DFT results

CsVBr3 [P6_3/mmc], +4.5% biaxial strain parallel to (10-10) by HSE06+D3(BJ) (remark: not the ground state) → largest spin moment on one atom 2.571 μB [experimental value: unstrained CsVBr3 (P63/mmc): ordered moment = 1.87 μB (for V, neutron diffraction)]
AgNiNbO4 [P4_322] by DFT-r2SCAN → largest spin moment on one atom 1.690 μB
rutile CoF2 by PBE+U → largest spin moment on one atom 2.801 μB [experimental value: ordered moment = 2.57 μB (for Co, at a low temperature)]
Co2Si [Fm-3m], ferromagnetic (001) sheets with alternating magnetization by DFT-r2SCAN → largest spin moment on one atom 0.000 μB
Sr2TiMnO6 [Fm-3m] by mBJ → largest spin moment on one atom 2.582 μB
Cr2F5 [C2/c] by DFT-HSE06 → largest spin moment on one atom 3.044 μB [experimental value: ordered moment = 2.66 μB (for Cr, 2 K, neutron powder diffraction)]
HgCo3Mn4O12 [Im-3] by DFT-r2SCAN → largest spin moment on one atom 3.520 μB
NdOI [P4/nmm] by HSEsol → largest spin moment on one atom 2.833 μB
LiCoHfO4 [Imma] by DFT-r2SCAN → largest spin moment on one atom 0.000 μB
SmOCl [P4/nmm], +1.6% biaxial strain in the (110) plane, other dimensions held by DFT-HSE06 → largest spin moment on one atom 4.892 μB
LiMnCu2F7 [P-1] by PBE+U → largest spin moment on one atom 4.650 μB
EuGe4Si2 [Cmcm] by PBE+U → largest spin moment on one atom 6.750 μB
Cu2FeSnS4 [Fmm2], uniaxial strain ∥ [100]: +1.5% by DFT-r2SCAN → largest spin moment on one atom 3.246 μB, energy relative to the unstrained cell 1.144 meV/atom, uniaxial stress, positive in tension 1.345 GPa
GdB6 [Pm-3m] by WC → largest spin moment on one atom 7.014 μB [experimental value: ordered moment = 6.9 μB (for Gd, neutron diffraction)]
TiVO4 [Cmmm], +0.5% biaxial strain parallel to (010) by PBEsol+U → largest spin moment on one atom 1.032 μB
Rb4CrPtF12 [R-3m] by DFT-r2SCAN → largest spin moment on one atom 1.678 μB
Li2MnO2 [P-3m1] by PBE+U → largest spin moment on one atom 4.538 μB
BaSrLaRuO6 [R3], -1.5% biaxial strain parallel to (0001) by AM05 → largest spin moment on one atom 1.874 μB
Re2S4Cl5 [P1] by TASK → largest spin moment on one atom 0.928 μB
ScNiSb [F-43m], lattice parameters set to ScPtSb values by DFT-PBE → largest spin moment on one atom 0.000 μB
Bi2RuFeO6 [R3], +1% biaxial strain in the (0001) plane by DFT-HSE06 (remark: doubtful) → largest spin moment on one atom 4.139 μB
SnNiBO4 [Cmce] by PBE+U → largest spin moment on one atom 1.800 μB
AlFeP2S6, atomically thin sheet, +2.4% uniaxial strain along the shortest lattice vector, other dimensions fixed by DFT-PBEsol → largest spin moment on one atom 2.693 μB, energy relative to the unstrained cell 3.982 meV/atom, uniaxial stress, positive in tension 1.873 N/m
Na3Mn2Ag2O6 [P-31m] by PBE+U → largest spin moment on one atom 3.790 μB